MACE-MPA-0+D3(BJ) (machine-learned potential) predicts that Cd2SiTe4 (I-42m) has a G_VRH of 10.33 GPa, a Hill-averaged Young's modulus of 27.55 GPa, an elastic tensor component C11 of 41.11 GPa, an elastic tensor component C12 of 18.20 GPa, an elastic tensor component C13 of 24.76 GPa and an elastic tensor component C33 of 30.77 GPa.
SevenNet-l3i5 (machine-learned potential) gives B4N2PAs (R3m) (remark: doubtful: it relaxed to a cell whose proportions differ from the given one's by over 8%) an elastic tensor component C44 of 136.4 GPa, a νH of 0.289, a theoretical Vickers hardness (Hv, empirical model) of 14.63 GPa, a longitudinal sound velocity vl (polycrystalline) of 8.772 km/s, an aggregate shear-wave velocity VS of 4.775 km/s and a Debye temperature ΘD from the average sound velocity of 772.5 K.
DFT-HSE06 predicts that Ag2Te2Se (C2/m) has a formation energy per atom of 0.02 eV atom⁻¹.
DFT-PBEsol gives CoAg5 (P4/mmm) a formation energy per atom of 0.19 eV atom⁻¹.
DFT-HSE06 gives Al4Au4ZrHf3 (Imm2) a V/N of 18.4 Å^3/atom.
DFT-PBEsol predicts that Hf4Ti (R-3m) (remark: doubtful) has a lattice parameter c of 14.94 Å.
DFT (LDA) predicts that InGaS2 (R3m) (-3% biaxial strain in the (0001) plane, other dimensions held) has a total energy per atom referenced to zero strain of 18.58 meV atom⁻¹ and a direction-averaged in-plane stress σip (positive for tension) of -4.530 GPa.
DFT-r2SCAN gives AlInSc2N4 (C2/m) a V/N of 11.0 Å^3/atom.
HISS+SOC gives Rb2Ca2SbBi (P4mm) (remark: without LO-TO splitting) a highest Γ-point phonon frequency of 195 cm^-1.
DFT-r2SCAN gives TiYB4 (Immm) a density of states N(E) averaged over approximately EF ± 0.2 eV of 0.236 states/eV per atom, a direction-averaged Drude plasma frequency of 4.787 eV and a direction-averaged ρλ of 13.38 10⁻¹⁶ Ω m².
DFT-PBEsol gives c-Zr3N4 (I-43d) (+2% biaxial strain in the (001) plane, other dimensions held) a total energy per atom referenced to zero strain of 14.00 meV atom⁻¹ and a direction-averaged in-plane stress σip (positive for tension) of 9.546 GPa.
r2SCAN+D3(BJ)-ATM predicts that TiLi2K2Se4 (C222) (remark: without LO-TO splitting) has a highest Γ-point phonon frequency of 464 cm^-1.
GW (G₀W₀@HSE06) gives InBa2O3F (P4/nmm) a theoretical E_gap of 4.17 eV. In experiments on it, the band gap is 4.28 eV (powder, diffuse reflectance).
DFT-r2SCAN predicts that Zn2SnMg2O5 (R3m) (remark: without LO-TO splitting) has a highest Γ-point phonon frequency of 618 cm^-1.
PET-MAD-S 1.6 (machine-learned potential) gives AgZrIn (P6_3/mmc) a G_VRH of 45.10 GPa, a Hill-averaged Young's modulus of 116.5 GPa, an elastic tensor component C11 of 170.1 GPa, an elastic tensor component C12 of 64.38 GPa, an elastic tensor component C13 of 62.62 GPa and an elastic tensor component C33 of 126.9 GPa.
DFT-r2SCAN predicts that LaSeF (P-6m2) has a V/N of 21.3 Å^3/atom.
DFT-HSE06 gives TiSiC2 (P-4m2) (uniaxial ε_[100] = +2.4%, ε⊥ = 0) a theoretical E_gap of 1.71 eV.
DFT-r2SCAN gives ScInAl2N4 (P-4m2) (at 15 GPa) a relative volume variation of -7.176 %.
DFT-HSE06 gives NiTi3N (Cmcm) (fixed Zr3NiN cell) a minimum optical phonon frequency ω_min at the Γ point (imaginary modes negative) of 73.86 cm^-1.
DFT-r2SCAN gives TiRh4Zn2Ge (P4/mmm) a density ρ of 10.12 g/cc, a mean nearest-neighbor separation of 2.592 Å, a cell length a of 4.211 Å, a lattice parameter c of 6.134 Å and an average nearest-neighbor distance at the 8-coordinate Ge site of 2.579 Å.
DFT-HSE06 predicts that Ti4GePN2 (P-6m2) (fixed V4GePN2 cell) has a density of states N(E) averaged over approximately EF ± 0.2 eV of 0.333 states/eV per atom.
r2SCAN+D3(BJ)-ATM gives Na4Br3I (I-42m) (remark: doubtful: it includes the strain energy of another functional's geometry) a formation energy per atom of -1.77 eV atom⁻¹.
DFT-PBEsol predicts that HgCdSeTe (R3m) (remark: without LO-TO splitting) has a highest Γ-point phonon frequency of 160 cm^-1.
DFT-HSE06 gives SnPb2SiO8 (C2/m) a theoretical Eg (direct) of 1.580 eV and a reciprocal of the direction-averaged inverse hole effective mass of 1.709 m0.